Ta (space group Im-3m) was studied in WC, where its DOS within ~0.2 eV of E$_F$ equals 1.315 states/eV per atom and its mean Fermi velocity ⟨v$_F$⟩ equals 6.105 10⁵ m/s.
CaSO$_4$ (space group F-43m) (+1% [001] uniaxial strain) was studied in HSE06@PBE, where its theoretical lowest direct band-gap energy E$_{dir}$ equals 6.681 eV.
Within rev-vdW-DF2, ordered Sn$_{0.5}$Ge$_{0.5}$O (space group P4/nmm) (biaxial ε$_∥$ = +0.8%, (001) plane) is found to have a volume per atom of 16.2 Å^3/atom.
Cu4Mg4AsP3 (space group P-43m) was studied in r²SCAN, where its volume per atom equals 16.6 Å^3/atom.
zinc-blende BP was studied in SevenNet-0 (machine-learned potential), where its G$_{VRH}$ equals 69.39 GPa, its polycrystalline Young's modulus (Hill) equals 185.0 GPa, its c$_{11}$ equals 248.4 GPa, its c$_{12}$ equals 153.0 GPa, its c$_{44}$ equals 89.22 GPa and its isotropic Poisson ratio (VRH) equals 0.333. Experimentally, it has a shear modulus of 136 GPa, a Young's modulus of 362 GPa (polycrystal, nanoindentation), a C11 of 315 GPa (293 K), a C12 of 100 GPa (293 K), a C44 of 160 GPa (zincblende, 298 K, Brillouin scattering) and a Poisson's ratio of 0.15 (polycrystal, derived from nanoindentation modulus and X-ray bulk modulus).
Within B3PW91, Cd2HgS3 (space group Imm2) is found to have a theoretical band-gap energy of 1.58 eV.
Within GGA-PBEsol, TaSiCSn (space group Pmm2) is found to have an enthalpy of formation of 0.53 eV atom⁻¹.
Within GGA-PBEsol, rutile TiO$_2$ (at a pressure of 6 GPa) is found to have a volume per atom of 10.1 Å^3/atom. As measured, TiO2 (P42/mnm) at ambient pressure has a volume of 10.41 Å³/atom (diffraction).
CdZnO2 (space group Pmn21) was studied in GGA-PBE, where its volume per atom equals 14.5 Å^3/atom.
Within r²SCAN, Os$_2$RbO$_6$ (space group Fd-3m) is found to have a DOS within ~0.4 eV of E$_F$ of 0.581 states/eV per atom.
Ag$_3$SBr (space group R3) (in the Ag$_3$SI lattice) was studied in vdW-DF-cx (remark: without LO-TO splitting), where its ω$_{max}$(Γ) equals 262 cm^-1.
Within GFN1-xTB (tight binding), AlB$_3$P$_4$ (space group Imm2) is found to have a volume per atom of 18.8 Å^3/atom.